Computed values

formula & symmetry & system & theory & remark & volume per atom [Å³/atom] & experiment \\
\hline
cubic perovskite strontium nickelate & - & - & DFT-HSE06 & doubtful & 11.1 & - \\
Ba2SrMn2O8 & R-3m & - & HISS & - & 14.9 & - \\
Cr$_3$Sr$_2$As$_2$O$_2$ & I$\bar{4}$m2 & at 4 GPa & DFT-HSE06 & - & 16.2 & - \\
Zr6WPt & I4/mmm & - & DFT-HSE06 & - & 20.7 & - \\
Zn$_4$HgCdSe$_2$Te$_4$ & P2 & - & Stillinger-Weber (force field) & doubtful: it relaxed to a cell whose proportions differ from the given one's by over 8% & 26.4 & - \\
CsNaPdH2 & I4mm & +1.5% biaxial strain in the (001) plane & DFT (LDA) & - & 20.6 & - \\
Zn$_2$CdSe$_3$ & Cc & - & DFT (LDA) & - & 23.6 & - \\
ScRbO$_2$ & P6$_3$/mmc & at 4.5 GPa & DFT-r2SCAN & - & 14.1 & ScRbO2 (P63/mmc) at ambient pressure: volume 14.63 Å³/atom (diffraction) \\